First-principles data

CHGNet 0.3.0 (machine-learned potential) predicts that BiRuFe2O6 (R3) has an elastic modulus C44 of 29.53 GPa, a ν_H of 0.364, a v_L (polycrystal) of 4.380 km/s, a polycrystalline transverse sound velocity of 2.026 km/s and an elastic-constant Debye temperature T_D of 295.5 K.
PET-OMat-S (machine-learned potential) predicts that C4 Si2 Ta1 V5 (P-3m1, #164) has an elastic modulus C44 of 165.2 GPa.
MACE-MPA-0 (machine-learned potential) gives defect chalcopyrite CdIn₂Te₄ an elastic modulus C44 of 18.56 GPa, a ν_H of 0.282, a v_L (polycrystal) of 2.773 km/s, a polycrystalline transverse sound velocity of 1.527 km/s and an elastic-constant Debye temperature T_D of 151.9 K.
PW91 predicts that the Lu-In-Al compound LuIn₂Al (P4/mmm, #123) (in the LuIn₂Ga lattice) has an elastic modulus C44 of 26.73 GPa, a ν_H of 0.289, a v_L (polycrystal) of 3.488 km/s, a polycrystalline transverse sound velocity of 1.900 km/s and an elastic-constant Debye temperature T_D of 222.8 K.
PET-OMat-S (machine-learned potential) gives the Fe-Co-Pt compound Fe₄Co₃Pt (P4/mmm, #123) an elastic modulus C44 of 110.7 GPa.
MACE-MPA-0 (machine-learned potential) predicts that Ga2AlP2Sb (P3m1) has an elastic modulus C44 of 30.48 GPa, a ν_H of 0.296, a theoretical Vickers hardness (H_v, empirical model) of 4.947 GPa, a v_L (polycrystal) of 5.228 km/s, a polycrystalline transverse sound velocity of 2.813 km/s and an elastic-constant Debye temperature T_D of 326.9 K.
MACE-MPA-0+D3(BJ) (machine-learned potential) predicts that Ge1 Hf2 O8 Si1 (I-4, #82) has an elastic modulus C44 of 82.90 GPa, a ν_H of 0.310, a v_L (polycrystal) of 6.781 km/s, a polycrystalline transverse sound velocity of 3.560 km/s and an elastic-constant Debye temperature T_D of 548.5 K.
PET-OMat-S (machine-learned potential) predicts that Co5Ag6Au (P3m1) has an elastic modulus C44 of 22.59 GPa, a ν_H of 0.372, a v_L (polycrystal) of 3.939 km/s, a polycrystalline transverse sound velocity of 1.779 km/s and an elastic-constant Debye temperature T_D of 241.7 K.
MACE-MPA-0 (machine-learned potential) predicts that niobium phosphide (NbP₂) (I4/mmm, #139) has an elastic modulus C44 of 69.02 GPa, a ν_H of 0.305, a v_L (polycrystal) of 7.708 km/s, a polycrystalline transverse sound velocity of 4.086 km/s and an elastic-constant Debye temperature T_D of 560.3 K.
PET-OMAD-S (machine-learned potential) gives hafnium vanadium nitride (HfVN₂) (P-6m2, #187) an elastic modulus C44 of 111.2 GPa, a ν_H of 0.282, a v_L (polycrystal) of 6.529 km/s, a polycrystalline transverse sound velocity of 3.598 km/s and an elastic-constant Debye temperature T_D of 557.2 K.
In experiments on VN (B1, Fm-3m), the Debye temperature is 420 K (calorimetric, computed per mole of metal atoms only, low-temperature specific heat). In experiments on VN (Fm-3m), the Poisson's ratio is 0.256 (film, VRH average of measured elastic constants). PET-OMAD-S (machine-learned potential) predicts that VN (P63/mmc) has an elastic modulus C44 of 263.6 GPa, a ν_H of 0.210, a v_L (polycrystal) of 9.915 km/s, a polycrystalline transverse sound velocity of 6.008 km/s and an elastic-constant Debye temperature T_D of 972.5 K.
SevenNet-l3i5 (machine-learned potential) gives the Y-Fe-Ga-Bi compound YFe₃GaBi (P-6m2, #187) (remark: not the ground state) an elastic modulus C44 of 23.99 GPa.
PET-OMAD-S (machine-learned potential) gives BeZn2S2Se (P3m1) an elastic modulus C44 of 31.26 GPa, a ν_H of 0.295, a v_L (polycrystal) of 5.397 km/s, a polycrystalline transverse sound velocity of 2.912 km/s and an elastic-constant Debye temperature T_D of 365.6 K.
PET-OMat-S (machine-learned potential) predicts that Al2 As1 Ga6 P7 (P3m1, #156) has an elastic modulus C44 of 39.07 GPa, a ν_H of 0.245, a theoretical Vickers hardness (H_v, empirical model) of 7.038 GPa, a v_L (polycrystal) of 6.078 km/s, a polycrystalline transverse sound velocity of 3.532 km/s and an elastic-constant Debye temperature T_D of 421.4 K.
MACE-MPA-0 (machine-learned potential) gives wurtzite BeS (P63mc) an elastic modulus C44 of 44.98 GPa.
SevenNet-0 (machine-learned potential) gives TlIn3P4 (P3m1) an elastic modulus C44 of 20.43 GPa.
DFT-LDA gives NbGe (Fm-3m) an elastic modulus C44 of 25.31 GPa, a ν_H of 0.334, a v_L (polycrystal) of 5.541 km/s, a polycrystalline transverse sound velocity of 2.766 km/s and an elastic-constant Debye temperature T_D of 358.4 K.
PET-OMAD-S (machine-learned potential) predicts that B1 Ga1 Sb2 (P3m1, #156) has an elastic modulus C44 of 27.31 GPa.
PET-MAD-S 1.6 (machine-learned potential) gives O2 Si1 (I4₁/amd, #141) an elastic modulus C44 of 173.4 GPa.
SevenNet-l3i5 (machine-learned potential) predicts that hafnium niobium aluminum carbide (Hf₃Nb₃Al₆C₁₀) (P-3m1, #164) has an elastic modulus C44 of 120.8 GPa, a ν_H of 0.261, a v_L (polycrystal) of 7.125 km/s, a polycrystalline transverse sound velocity of 4.051 km/s and an elastic-constant Debye temperature T_D of 591.4 K.
PET-OMat-S+D3(BJ) (machine-learned potential) gives CSi5N8 (I-4) an elastic modulus C44 of 226.8 GPa, a ν_H of 0.234, a theoretical Vickers hardness (H_v, empirical model) of 26.71 GPa, a v_L (polycrystal) of 12.03 km/s, a polycrystalline transverse sound velocity of 7.086 km/s and an elastic-constant Debye temperature T_D of 1128 K.
PET-OMat-S (machine-learned potential) gives β-Sn₃N₄ an elastic modulus C44 of 18.79 GPa.
PET-OMAD-S (machine-learned potential) gives InAlSb2 (R3m) an elastic modulus C44 of 22.04 GPa, a ν_H of 0.275, a theoretical Vickers hardness (H_v, empirical model) of 3.756 GPa, a v_L (polycrystal) of 3.990 km/s, a polycrystalline transverse sound velocity of 2.222 km/s and an elastic-constant Debye temperature T_D of 232.6 K.
MACE-MPA-0 (machine-learned potential) gives scandium titanium aluminum nitride (ScTi₄AlN₂) (P-6m2, #187) an elastic modulus C44 of 31.01 GPa.
SevenNet-l3i5+D3(BJ) (machine-learned potential) gives strontium scandium bismuth oxide (Sr₂ScBiO₆) (P4/mmm, #123) an elastic modulus C44 of 44.60 GPa.
DFT (PBE) predicts that Ti (Fm-3m, #225) has an elastic modulus C44 of 57.91 GPa.
CHGNet 0.3.0 (machine-learned potential) predicts that MgCd2O3 (P3m1) has an elastic modulus C44 of 9.95 GPa, a ν_H of 0.426, a v_L (polycrystal) of 4.473 km/s, a polycrystalline transverse sound velocity of 1.610 km/s and an elastic-constant Debye temperature T_D of 218.3 K.
PET-MAD-S 1.6 (machine-learned potential) predicts that strontium zirconium antimonide (SrZrSb₂) (R-3m, #166) has an elastic modulus C44 of 44.42 GPa, a ν_H of 0.256, a v_L (polycrystal) of 4.021 km/s, a polycrystalline transverse sound velocity of 2.301 km/s and an elastic-constant Debye temperature T_D of 244.2 K.
DFT (PBEsol) gives B3NPAs (P3m1) an elastic modulus C44 of 119.8 GPa, a ν_H of 0.282, a theoretical Vickers hardness (H_v, empirical model) of 13.88 GPa, a v_L (polycrystal) of 8.645 km/s, a polycrystalline transverse sound velocity of 4.760 km/s and an elastic-constant Debye temperature T_D of 723.7 K.
Experimentally, CdO (Fm-3m) has a Debye temperature of 450 K. DFT (PBE) gives CdO (P63mc) an elastic modulus C44 of 16.55 GPa, a ν_H of 0.406, a v_L (polycrystal) of 4.310 km/s, a polycrystalline transverse sound velocity of 1.714 km/s and an elastic-constant Debye temperature T_D of 225.2 K.
PET-OMAD-S (machine-learned potential) predicts that zirconium vanadium nitride (ZrV₂N₃) (P-3m1, #164) has an elastic modulus C44 of 171.8 GPa.
MACE-MPA-0 (machine-learned potential) gives the Fe-Ir-Au compound FeIr₆Au (P4/mmm, #123) an elastic modulus C44 of 156.4 GPa.